First-principles data

[WC] RhCo5 (P-62m): theoretical electronic band gap = 0.00 eV
[PBEsol] AlIn2P3 (Imm2, orthorhombic), on the lattice of In2AlAs3: theoretical electronic band gap = 0.65 eV
[PBEsol] platinum monosulfide (P42/m, tetragonal), -1% biaxial strain in the (100) plane: theoretical electronic band gap = 0.18 eV; vs measured: unstrained PtS (P42/mmc): optical gap = 1.4 eV (at an unstated temperature, by diffuse reflectance)
[AM05] NiPd2Pt2Co3 (P-4m2, tetragonal): theoretical electronic band gap = 0.00 eV
[HSE06] In2Al3CuSe8 (P-4, tetragonal): theoretical electronic band gap = 1.63 eV
[r²SCAN] LaYAg3Zn (Cm), +2% biaxial strain in the (100) plane: theoretical electronic band gap = 0.00 eV
[HSE06] Ba2GaNbO6 (Fm-3m): theoretical electronic band gap = 4.93 eV
[r2SCANh] Al2Si4Se11 (P-1, triclinic): theoretical electronic band gap = 2.52 eV